formula, space group, case, method, remark, result, observed
Ru₃NiPt₂Al₆, Cmmm, -, MACE-MPA-0 (machine-learned potential), -, formation energy -0.84 eV atom⁻¹, -
Cs₆KRbBr₄I₄, C2/m, -, PBEsol+D3(BJ), -, formation energy -2.11 eV atom⁻¹, -
HfNbZr₂O₈, Fmm2, -, DFT (PBE), "doubtful: the average over energy may be far from the value at the Fermi level itself, and can even change the other way", average DOS within approximately ±0.4 eV of the Fermi level 0.334 states/eV per atom, -
RuNiSi2, P21, -, DFT (PBEsol), doubtful, Voigt–Reuss–Hill shear modulus 103.7 GPa; polycrystalline Young's modulus (Hill) 270.8 GPa; isotropic Poisson ratio (VRH) 0.306; polycrystalline longitudinal elastic wave velocity vl 7.031 km s⁻¹; transverse elastic wave velocity in the polycrystal 3.720 km s⁻¹; Debye characteristic temperature from elastic data 541.3 K, -
MgZnO₂, R-3m, "substitutional N on the O site, 1 in 14", r2SCANh, -, theoretical widest band gap in the vicinity of the Fermi level 2.759 eV; theoretical occupied-unoccupied gap 0.000 eV; net μ_spin per cell 1 μ_B; maximum local spin moment 0.404 μ_B, "MgZnO2 (alloy, P63mc): band gap 4.5 eV (film)"
Fe₂SeTe, P-6m2, "(11-20) surface, 6.0 Å film", DFT (PBE), -, spin polarization around the Fermi energy -10.87 %; maximum local spin moment 2.426 μ_B, -
C54 titanium digermanide, -, "(010) surface, 4.3 Å film", MACE-MPA-0 (machine-learned potential), -, surface energy γ 1.36 J/m², -
CuPt-ordered Ga₂PAs, -, -, SCAN, doubtful: it includes the strain energy of another functional's geometry, formation energy -0.41 eV atom⁻¹, -
cupric oxide, P4₂/mmc, "(101) surface, 7.6 Å film", DFT-LDA, -, average DOS within approximately ±0.2 eV of the Fermi level 0.711 states/eV per atom, -
WC-type molybdenum mononitride, -, "(11-20) surface, 4.3 Å film", DFT (PBEsol), -, average DOS within approximately ±0.2 eV of the Fermi level 0.719 states/eV per atom, -
open-framework silicon (Si24), -, "(001) surface, 6.4 Å film, hydrogen-capped", PBE0@PBE, -, electron affinity 3.21 eV, -
Sn₃S₄Se₂, P3m1, -, PBE+D3(BJ), -, a 3.720 angstrom; c-axis length 17.58 angstrom; mass per unit volume 5.061 g/cm3; average nearest-neighbour interatomic distance 2.619 angstrom; average nearest-neighbor distance around Se (CN = 3) 2.690 angstrom, -